At the BEEF-vdW level, V2Pt3 (Immm) (at 1.5 GPa) shows a cell volume per atom of 15 Å^3/atom. According to HSE06, Sn4SeS3 (Pm) (-3.6% biaxial strain in the (010) plane) has an a-axis length of 5.840 Å, a b-axis length of 4.133 Å, a cell length c of 8.441 Å, a density ρ of 5.571 g/cc, an average nearest-neighbor distance ⟨d_NN⟩ of 2.626 Å and a shortest bond length from Se to its first coordination sphere of 2.735 Å. At the G0W0+BSE level, B-Nb2O5 shows an electron–hole binding energy of the lowest direct excitonic state of 0.464 eV, an E_opt (first bright exciton) of 3.607 eV and a refractive index at 589 nm including excitonic effects of 2.504. As measured, it has a refractive index of 2.64 (B, at 632.8 nm). According to r2SCAN, FeBa2F6 (#139) (magnetic moments reversed on every other (101) plane) has a density ρ of 5.393 g/cc and an average nearest-neighbor distance ⟨d_NN⟩ of 2.269 Å. According to r²SCAN+D3(BJ), Pt2SnS3Se3 (#156) has a cell volume per atom of 21 Å^3/atom. At the LDA level, SrGe2I6 (#12) (ε_biax = -1% in the (001) plane) shows a cell volume per atom of 36 Å^3/atom. According to LDA, Ga6Ni2Co3Rh (#139) (remark: doubtful) has a magnetization M of 0.0 μB per atom. According to HSE06, zinc-blende SiSn (ε_biax = +0.75% in the (111) plane) has a cell volume per atom of 27 Å^3/atom. According to PBEsol, PdSr2O3 (#71) has a cell volume per atom of 15 Å^3/atom. When it is measured, the volume is 15.10 Å³/atom (diffraction). According to LDA, SnAu3Ag (#15) has a density of states N(E) averaged over approximately E_F ± 0.2 eV of 0.287 states/eV per atom. According to SCAN+rVV10, gray Se (+1.5% shear, axes [11-20] and [0001]) (remark: doubtful: it relaxed to a cell whose proportions differ from the given one's by over 8%) has a hole conductivity effective mass (directional harmonic mean) of 0.359 m_e, an optical transition energy (median) of 3.407 eV, a strain energy per atom of 0.454 meV per atom and a tangential stress of 0.322 GPa. Experimentally, unstrained Se (trigonal, P3121) has a hole mass of 1.4 m_e (density-of-states). At the PET-OMat-S (machine-learned potential) level, ZnNi2Ti (#123) shows an incompressibility of 150 GPa. At the BEEF-vdW level, Fe3Pb4O8F (#123) (under 3 GPa) shows a magnetization M of 0.7 μB per atom. According to ωB97X, HfMn2TeO8 (#65) (ferromagnetic configuration) has a maximum site-projected spin moment of 3.178 μ_B. At the PBEsol level, ZnHgCsSe2 (#67) shows an E_f of -0.6 eV/atom. At the GAM level, δ-GaSe (+4.5% shear, axes [1-100] and [11-20]) (remark: doubtful) shows an average electron effective mass of 0.13 m_e. When unstrained GaSe (phase not stated) is measured, the electron mass is 0.5 m_e (in the basal plane). According to r²SCAN+D3(BJ), BiSF (#186) has a density ρ of 6.759 g/cc, an average nearest-neighbor distance ⟨d_NN⟩ of 2.554 Å, an a-axis length of 4.038 Å, a cell length c of 9.047 Å and a mean S-site bond distance (CN = 3) of 2.745 Å. According to PET-OMat-S (machine-learned potential), Cu4CdSnS6 (P2/m) (remark: without LO-TO splitting) has a highest Γ-point phonon frequency of 279 1/cm. According to EAM (force field), MgCu2Au (#119) (remark: without LO-TO splitting) has a highest Γ-point phonon frequency of 335 1/cm. At the r2SCAN level, AuCaBa2 (#59) (ε_biax = -2.4% in the (100) plane) shows an a-axis length of 4.347 Å, a b-axis length of 11.05 Å, a cell length c of 7.267 Å, a density ρ of 4.868 g/cc, an average nearest-neighbor distance ⟨d_NN⟩ of 3.174 Å and a shortest bond length from Ca to its first coordination sphere of 2.952 Å. According to HSE06, La6Co2Pd (P-31m) (P-31m order with 33% unlike pairs) (remark: doubtful: it includes the strain energy of another functional's geometry) has an E_f of -0.1 eV/atom. At the r2SCAN level, NiCu2Al4 (Cmmm) shows an E_f of -0.4 eV/atom. According to optPBE-vdW, Ba4Ta2O9 (P63/m) has a computed min. direct gap of 4.086 eV. According to r2SCAN, α-GaAgO2 (+1.6% [0001] uniaxial strain) has a strain energy per atom of 3.762 meV per atom and a uniaxial tensile stress (negative in compression) of 6.333 GPa.